Simulation summary

crystal  symmetry  system  theory  remark  result  observed
tetragonal Ni  #139  -  r2SCAN meta-GGA  -  largest atomic spin magnetic moment 0.255 μ_B  Ni (Fm-3m): ordered moment = 0.6 μB (for Ni, reduced to saturation at 0 K)
tetragonal NiCuAl2  #123  -  MACE-MPA-0 (machine-learned potential)  -  Hill shear modulus 50.84 GPa; aggregate Young's modulus Y (VRH) 136.8 GPa; elastic modulus C11 182.1 GPa; elastic modulus C12 128.6 GPa; elastic modulus C13 136.2 GPa; elastic modulus C33 162.5 GPa  -
orthorhombic Mg2Cd2SSeTe2  #25  under biaxial strain of +1% in the (001) plane, other dimensions fixed  DFT (PBE)  -  electron effective mass 0.14 m_e  -
cubic perovskite KNiF3  #221  +1.5% equibiaxial strain in (001)  LDA+U  not the ground state  lowest ω_opt(Γ) (< 0 if imaginary) 144.9 cm^-1  -
RbMgScN2  P-4m2  -  DFT (PBE)  -  volume per atom 21 A^3/atom  -
hexagonal Pd6Ge2Si  #174  -1.2% equibiaxial strain in (0001)  r2SCAN meta-GGA  -  lattice strain Δd/d0 of the (0001) planes 1.933 %  -
tetragonal Ho3Ni2P6  #139  -  DFT (PBE)  -  E_f -0.8 eV atom⁻¹  -
rhombohedral Sn2GeSiO6  #146  -  WC  -  electron effective mass 0.89 m_e  -
monoclinic PdSb2S6  #12  -  rev-vdW-DF2  -  D(E) averaged from about 0.2 eV below to about 0.2 eV above EF 0.299 states/eV per atom  -
rhombohedral LiBiO3  #167  -  r2SCAN+D4  -  computed Eg (direct) 1.055 eV  LiBiO3 (Pccn): optical gap = 1.8 eV (diffuse reflectance)
InSn  P63/mmc  -0.5% biaxial strain in the (11-20) plane  MACE-MPA-0 (machine-learned potential)  without LO-TO splitting  highest optical phonon frequency at Γ 117 cm^-1  -
orthorhombic GeS  -  -  B3LYP  -  computed energy band gap 2.5 eV  band gap = 1.65 eV (orthorhombic, direct)
trigonal SnCSi2S8  #156  -  SevenNet-l3i5 (machine-learned potential)  -  lowest ω_opt(Γ) (< 0 if imaginary) -135.5 cm^-1  -
triclinic SnSiGe2O8  #2  +0.5% equibiaxial strain in (001)  SevenNet-0 (machine-learned potential)  -  volume per atom 10 A^3/atom  -
trigonal Cu2CdSnO4  #164  20 GPa  RPBE+D3  -  electronic DOS g(EF) 0.618 states/eV per atom; largest atomic spin magnetic moment 0.005 μ_B  -
monoclinic InGaAlN3  #8  -  DFT (PBEsol)  -  average of the 4 shortest interatomic distances from the N site 2.003 Å  -